{"formula": "germanium(II) sulfide", "case": "2D form, in-plane strain: +2.4%, biaxial", "xc": "GLLB-SC", "CBM effective mass [m0]": 0.56}
{"formula": "rhombohedral PtNi3Si4", "sg": "R3", "xc": "WC", "DOS near EF (about ±0.2 eV) [states/eV per atom]": 0.404}
{"formula": "trigonal Ga2AlAs3", "sg": "P3m1", "case": "+3% biaxial strain parallel to (0001)", "xc": "DFT (PBEsol)", "volume [Å³/atom]": 24.1}
{"formula": "rhombohedral SnTiC2", "sg": "R-3m", "case": "-3.6% biaxial strain parallel to (0001)", "xc": "revPBE", "volume [Å³/atom]": 11.5}
{"formula": "monoclinic CoGeTe2", "sg": "C2/m", "xc": "DFT (PBE)", "DOS near EF (about ±0.2 eV) [states/eV per atom]": 0.663, "Fermi velocity averaged over the Fermi surface [10⁵ m/s]": 5.704}
{"formula": "SiGe", "sg": "Pmm2", "case": "+1.5% biaxial strain in the (001) plane", "xc": "DFT-LDA", "remark": "doubtful: the gap is so narrow that the bands may be inverted", "harmonic mean of the directional hole effective masses [m0]": 0.231}
{"formula": "cubic strontium difluoride", "sg": "Fm-3m", "case": "+1% biaxial strain parallel to (110)", "expt.": "SrF2 (Fm-3m): electronic permittivity 2.07 (on a single crystal)", "xc": "DFT (PBE)", "lowest optical-branch frequency at the BZ center (negative for an imaginary mode) [cm⁻¹]": 182.2, "mean high-frequency relative permittivity": 2.207}
{"formula": "monoclinic Na2Mn3Te3O16", "sg": "C2", "xc": "PBE+U", "largest local spin magnetic moment μ_spin [μB]": 3.810}
{"formula": "monoclinic Pt2Ni2GeSi3", "sg": "Pm", "case": "under uniaxial strain of -1.5% in the [100] direction", "xc": "PET-OMat-S (machine-learned potential)", "strain energy Es [meV per atom]": 1.201, "applied uniaxial stress (σ > 0 for tension) [GPa]": -1.868}
{"formula": "orthorhombic Ba4CoTaO8", "sg": "Cmmm", "xc": "PBE+U", "volume [Å³/atom]": 16.1}
{"formula": "IrCuAl", "sg": "P3m1", "case": "at 9 GPa", "xc": "MACE-MPA-0 (machine-learned potential)", "remark": "without LO-TO splitting", "highest-frequency Γ mode without LO–TO splitting [cm⁻¹]": 355}
{"formula": "RbLaBi", "sg": "I4/mmm", "xc": "LAK", "DOS near EF (about ±0.2 eV) [states/eV per atom]": 0.470}